First-principles data

InGa₃Te₃S (#156), at 2 GPa; r²SCAN+D3(BJ); mean atomic volume 27.7 Å³/atom
RhIn (#194); LDA; mean atomic volume 18.3 Å³/atom; vs experiment: RhIn (Pm-3m): volume 16.32 Å³/atom (diffraction)
stannite Cu₂HgSiTe₄ (#121), under biaxial strain of +3% in the (110) plane; PBEsol; mean atomic volume 28.3 Å³/atom
Ba3Mg2Cu2Bi4 (P-3m1); PET-MAD-S 1.6 (machine-learned potential); mean atomic volume 32.3 Å³/atom
IrCo₂Si₃ (#123); LDA; mean atomic volume 11.1 Å³/atom
Ti₂Ta₃WC₃ (#156); SOGGA; mean atomic volume 13.0 Å³/atom
Al3P2As (I-4m2); LDA; mean atomic volume 21.0 Å³/atom
MnRh₂Al₃ (#123), under biaxial strain of +0.75% in the (001) plane; HSE06; mean atomic volume 13.8 Å³/atom
TaIr₃Al₂ (#123); revTPSS; mean atomic volume 14.1 Å³/atom
CsScTe2 (P63/mmc); r2SCAN; mean atomic volume 36.2 Å³/atom
pyrite-type SiN₂, +2% strain applied along the [111] axis; r²SCAN+D3(BJ); mean atomic volume 7.4 Å³/atom
HfScZnGa (F-43m); LDA; mean atomic volume 17.0 Å³/atom
Ti₂AgAl₃ (#65), under biaxial strain of +1.5% in the (010) plane; TM; mean atomic volume 16.1 Å³/atom
CdSeO4 (Pmn21); PET-OMat-S (machine-learned potential); mean atomic volume 14.5 Å³/atom
Sc₃PtGa₅ (#189); HISS+SOC; mean atomic volume 17.3 Å³/atom
Cu5S2SeTe2 (R3m); HSE06; mean atomic volume 20.7 Å³/atom
KRb₃Tl₂I₆ (#5); PET-MAD-S 1.6 (machine-learned potential); mean atomic volume 47.2 Å³/atom
Ba₂BiNbO₆ (#12); MACE-MPA-0 (machine-learned potential); mean atomic volume 16.4 Å³/atom
RhCuAg₃ (#8); r2SCAN; mean atomic volume 15.4 Å³/atom
BaMgSbF (P4/nmm); PBEsol; mean atomic volume 25.2 Å³/atom
Mg₂BN₂Br (#15); r2SCAN; mean atomic volume 15.4 Å³/atom
CaAl₂C₂ (#164); PET-OMAD-S (machine-learned potential); mean atomic volume 12.8 Å³/atom
NdInOSe₂ (#129), at 4.5 GPa; BEEF-vdW; mean atomic volume 21.5 Å³/atom
MoAu₂ (#227); WC; mean atomic volume 17.5 Å³/atom